formula; space group; system; functional; remark; result; experiment
ordered GeS1.5Se0.5; -; two-dimensional (2D) nanosheet, with the lattice vectors of Sn2S3Se; DFT-PBE; -; calculated minimum vertical band gap 0.739 eV; -
barium manganese tantalum oxide Ba3MnTa2O9; P-3m1; -; PBE+U; -; E_f -3.31 eV per atom; -
Au-Cu-Sn compound Au3CuSn4; P2/m; uniaxial strain ε = -1.5% along [001]; PET-OMat-S (machine-learned potential); -; cell volume per atom 22.7 A^3/atom; -
rubidium bromide RbBr; Fm-3m; with the lattice vectors of KBr; DFT-r2SCAN; -; average electron effective mass 0.36 m0; -
C2SiTi; P3m1; -; DFT-PBEsol; -; cell volume per atom 11.6 A^3/atom; -
TiTa2NbC4; P2/m; -0.75% biaxial strain in the (001) plane; DFT-r2SCAN; -; calculated Eg 0.00 eV; -
In4N3Sb; Pmm2; -; DFT-r2SCAN; -; cell volume per atom 19.2 A^3/atom; -
H-LaBO3; P21/m; -2% uniaxial strain along [001]; DFT-PBE; -; εs 16.7; unstrained LaBO3 (Pnma): static permittivity = 11.8 (ceramic, at about 15 GHz, sintered at 1300 C)
Ta3NbO10; Pm; at 5 GPa; SevenNet-l3i5+D3(BJ) (machine-learned potential); -; cell volume per atom 13.8 A^3/atom; -
BaCClNTe; P21/m; biaxially strained by -1.2% in the (100) plane; PW91; -; average electron effective mass 1.37 m0; -
C5Ge2PbSi6; R3m; -; DFT-PBE; -; electronic density of states near the Fermi level (within about 0.4 eV) 0.142 states/eV per atom; -
ordered Ga0.5Al0.5P; P-4m2; biaxially strained by -1.6% in the (100) plane; DFT-PBEsol; without LO-TO splitting; highest phonon wavenumber at q = 0 (without LO–TO splitting) 450 cm⁻¹; -
Na-Ga compound Na9Ga4; Cmcm; at 1 GPa; DFT-PBEsol; -; cell volume per atom 24.4 A^3/atom; -
ordered Mg0.5Zn0.5Se; Cm; -; DFT-PBEsol; -; "density 4.240 g/cm^3; mean distance to the closest neighbouring atom 2.475 Å; a-axis lattice constant 15.10 Å; lattice parameter b 4.085 Å; cell length c 7.110 Å; lattice parameter β (conventional cell) 117.8 degrees"; -
ordered Ge0.75Si0.25; C2/m; biaxially strained by -1.6% in the (100) plane; Tersoff (force field); without LO-TO splitting; highest phonon wavenumber at q = 0 (without LO–TO splitting) 506 cm⁻¹; -
ordered Mo0.5W0.5Te2; P-6m2; -; DFT (LDA); doubtful; mh* (harmonic average over directions) 1.203 m0; -
gold chloride AuCl; -; two-dimensional (2D) nanosheet; DFT-PBE; doubtful; conduction band minimum below the vacuum level 3.58 eV; -
HfO4Si; C2; -; DFT-PBE; doubtful; mh* (harmonic average over directions) 2.183 m0; -
AsBiFe2O6; R3; -; DFT-PBEsol; -; "a-axis lattice constant 5.405 Å; cell length c 13.86 Å; density 6.982 g/cm^3; mean distance to the closest neighbouring atom 1.917 Å; shortest bond length from Bi to its first coordination sphere 2.296 Å; maximum distance from Bi to its first-shell neighbors 2.540 Å"; -
scandium copper gallium oxide ScCu2GaO4; P-3m1; -; DFT (LDA); -; mh* (harmonic average over directions) 1.287 m0; -
gold chromium sulfide AuCrS2; P-3m1; -; MACE-MPA-0 (machine-learned potential); -; "second-order elastic constant C11 104.7 GPa; second-order elastic constant C12 68.77 GPa; second-order elastic constant C13 77.98 GPa; second-order elastic constant C33 114.7 GPa; second-order elastic constant C44 -77.69 GPa"; -
Ca3AsSb; Pm-3m; -; PET-OMat-S (machine-learned potential); -; cell volume per atom 33.2 A^3/atom; -
ordered In0.5Al0.5Sb; P-4m2; uniaxial strain ε = +0.8% along [001]; DFT-r2SCAN; -; average electron effective mass 0.06 m0; -
Cu-Co-Ni compound CuCoNi; I4mm; -; DFT-PBEsol; -; cell volume per atom 10.7 A^3/atom; -
ordered Nb0.75Ta0.25O2; Cmmm; -; DFT-r2SCAN; -; cell volume per atom 11.8 A^3/atom; -
trigonal Te; P3121; biaxially strained by +2% in the (0001) plane; CHGNet 0.3.0 (machine-learned potential); doubtful: it relaxed to a cell whose proportions differ from the given one's by over 8%; cell volume per atom 38.7 A^3/atom; unstrained Te (P3121): volume = 34.00 Å³/atom (diffraction)
S; P3121; -; DFT-PBEsol; doubtful; cell volume per atom 24.9 A^3/atom; S (Fddd): volume = 25.76 Å³/atom (298 K, diffraction)
ordered Si0.5Sn0.5; Fm-3m; -; PET-MAD-S 1.6 (machine-learned potential); -; cell volume per atom 22.6 A^3/atom; -
CuPt-ordered In0.5Ga0.5P; -; +1.5% strain along the [0001] axis, no transverse cell relaxation; GFN1-xTB (tight binding); without LO-TO splitting; highest phonon wavenumber at q = 0 (without LO–TO splitting) 336 cm⁻¹; unstrained In0.5Ga0.5P (alloy, F-43m): highest zone-centre phonon = 372 cm⁻¹ (infrared transmission)
TiTaN2; P-6m2; at 4 GPa; DFT-PBEsol; -; cell volume per atom 9.8 A^3/atom; -
NbMo2ReS8; Imm2; +1.5% biaxial strain in the (010) plane; PBE+D3(BJ); -; cell volume per atom 17.9 A^3/atom; -
InSbSeTe2; -; two-dimensional (2D) nanosheet, biaxial strain ε∥ = +3%; HSE06@PBE; -; calculated minimum vertical band gap 1.366 eV; -